{"compound": "Ti6Ru6AsP5", "space_group": "#189", "method": "r2SCAN+rVV10", "average volume per atom [Å^3/atom]": 13.8}
{"compound": "spinel LiTi2O4", "space_group": "Fd-3m", "method": "DFT (r2SCAN)", "average volume per atom [Å^3/atom]": 10.6, "lab value": "volume = 10.55 Å³/atom (diffraction)"}